Simulation summary

PBE predicts that HfZr$_2$VS$_8$ (P3m1, no. 156) has a theoretical bandgap of 0.00 eV.
PBEsol gives ScSb$_5$O$_{12}$ (R$\bar{3}$m, no. 166) a hole eff. mass (directional harmonic avg.) of 1.311 mₑ.
PBE gives Fe$_{13}$Co$_3$ (P4/mmm, no. 123) an a of 5.694 Å, a lattice constant c of 5.682 Å, a D$_{calc}$ of 8.137 g/cm3 and a mean nearest-neighbour distance of 2.461 Å.
LDA predicts that MnZnCl$_2$Br$_2$ (C2/m, no. 12) (remark: doubtful) has a CBM effective mass of 1.39 mₑ.
PBE0@PBE gives hexagonal BN a theoretical direct band gap of 5.589 eV. As measured, BN (hexagonal (layered), P63/mmc) has a smallest direct gap of 6.42 eV (film, 300 K, photocurrent excitation spectroscopy).
LDA predicts that TiMoCr2C2 (P4mm) has a DOS within ~0.2 eV of E$_F$ of 0.640 states/eV per atom.
r²SCAN gives PbCP2H5I3 (Amm2) a volume of 25.4 A^3/atom.
AM05 gives HfSi$_6$C$_4$Ge$_3$ (R3m, no. 160) a DOS within ~0.4 eV of E$_F$ of 0.261 states/eV per atom.
AM05 gives Sr$_2$FeNiO$_6$ (P4/mmm, no. 123) (shear strain of +3.38% between the [001] and [100] directions) (remark: doubtful) a magnetic moment of 0.43 μB per atom. Experiment gives unstrained SrFe0.5Ni0.5O3 (alloy, Pm-3m) a saturation moment per atom of 0.36 μB (5 K, SQUID magnetometry).
PET-OMAD-S (machine-learned potential) gives BaPbTi2O6 (P4/mmm) (at 5 GPa) a volume of 12.0 A^3/atom.
HSE06 predicts that SnGeSb$_2$Te$_5$ (Cm, no. 8) ((010) plane strained biaxially by -1%) has a theoretical bandgap of 0.00 eV.
PBEsol predicts that ordered PbZr$_{0.5}$Ti$_{0.5}$O$_3$ (P4/mmm, no. 123) (at 2.5 GPa) has an a of 5.660 Å, a lattice constant c of 4.041 Å, a D$_{calc}$ of 8.332 g/cm3, a mean nearest-neighbour distance of 2.139 Å, a smallest first-neighbour distance of lead of 2.830 Å and a maximum first-shell bond length around lead of 2.845 Å.
MACE-MPA-0+D3(BJ) (machine-learned potential) gives tetragonal PbTiO$_3$ (P4mm, no. 99) ((001) plane strained biaxially by +1.6%) a total energy per atom referenced to zero strain of 2.828 meV atom⁻¹ and a ⟨σ$_∥$⟩ (tension positive) of 2.471 GPa.
PBE0 gives KYS$_2$ (R$\bar{3}$m, no. 166) a theoretical direct band gap of 4.816 eV.
PBE predicts that PbCdSeTe (R3m, no. 160) has a volume of 29.2 A^3/atom.
HSEsol gives CuV2S4 (Fd-3m) (at 4.5 GPa) a theoretical bandgap of 0.00 eV. In experiments on CuV2S4 (spinel, Fd-3m) at ambient pressure, the band gap is 0 eV (a metal, no gap).
PBE gives Ga$_2$AlBP$_4$ (Pm, no. 6) a D$_{calc}$ of 3.407 g/cm3, a mean nearest-neighbour distance of 2.186 Å, an a of 6.148 Å, a b of 3.694 Å, a lattice constant c of 6.463 Å and a conventional unit-cell parameter β of 90.17 deg.
PBE+D3(BJ) predicts that Y$_2$Te$_2$S (R$\bar{3}$m, no. 166) (remark: without LO-TO splitting) has a maximum zone-center phonon frequency (no LO-TO splitting) of 240 cm-1.
LDA predicts that VB (Fm-3m) has a volume of 9.3 A^3/atom. Measurements on VB (Cmcm) find a volume of 9.43 Å³/atom (diffraction).
optB88-vdW gives TaB (Fm$\bar{3}$m, no. 225) (remark: without LO-TO splitting) a maximum zone-center phonon frequency (no LO-TO splitting) of 571 cm-1.
LDA predicts that Fe (Im$\bar{3}$m, no. 229) has a volume of 10.4 A^3/atom. In the lab, it shows a volume of 11.64 Å³/atom (10 K, diffraction).
r²SCAN predicts that BeS (Fm-3m) has a volume of 12.4 A^3/atom.
optB88-vdW predicts that ZrNb$_5$N$_6$ (P$\bar{6}$m2, no. 187) (remark: doubtful: it includes the strain energy of another functional's geometry) has an enthalpy of formation of -1.40 eV atom⁻¹.
vdW-DF-cx predicts that IrMn (C2/m) has a magnetic moment of 0.00 μB per atom.
PBE gives NaO (Immm, no. 71) ((010) plane strained biaxially by -3.6%) a CBM effective mass of 0.76 mₑ.
PBE predicts that Hf2Ti2NbN5 (R3m) (+0.5% biaxial strain in the (0001) plane) has an out-of-plane strain ε$_⊥$ for the (0001) orientation of -0.437 %.
WC predicts that Sc3FeC4 (Immm) has a DOS within ~0.2 eV of E$_F$ of 0.372 states/eV per atom, a spin polarisation near the Fermi level of -4.20 % and a largest local magnetic moment (spin contribution) of 0.617 μB.
GW (G0W0@PBE) gives zinc-blende BAs ((001) plane strained biaxially by -0.8%) a theoretical bandgap of 1.77 eV. Experimentally, unstrained BAs (cubic, F-43m) has a band gap of 1.81 eV.
LDA gives a free-standing 2D crystal of TiSeTe (constrained to the HfSeTe lattice) a DOS within ~0.2 eV of E$_F$ of 0.252 states/eV per atom.
PBEsol predicts that CaAgO$_2$ (Cmme, no. 67) has a DOS within ~0.2 eV of E$_F$ of 0.186 states/eV per atom.
PBEsol predicts that ordered InAl$_{0.5}$Ga$_{0.5}$O$_3$ (R3, no. 146) ((0001) in-plane biaxial strain of +2.4%, no out-of-plane cell relaxation) has a theoretical bandgap of 1.65 eV.
PBEsol predicts that Pb2OF5 (C2/m) has a hole eff. mass (directional harmonic avg.) of 1.345 mₑ.